PBE+D3 run on stishovite (silicon(IV) oxide) (space group P42/mnm, no. 136) finished: calculated direct gap Eg,dir = 5.476 eV [expt.: optical gap = 8.75 eV (single crystal, 290 K, optical absorption threshold)]
PBE run on ScGaN2 (space group P3m1, no. 156), same cell size and shape as ScInN2 finished: calculated direct gap Eg,dir = 1.386 eV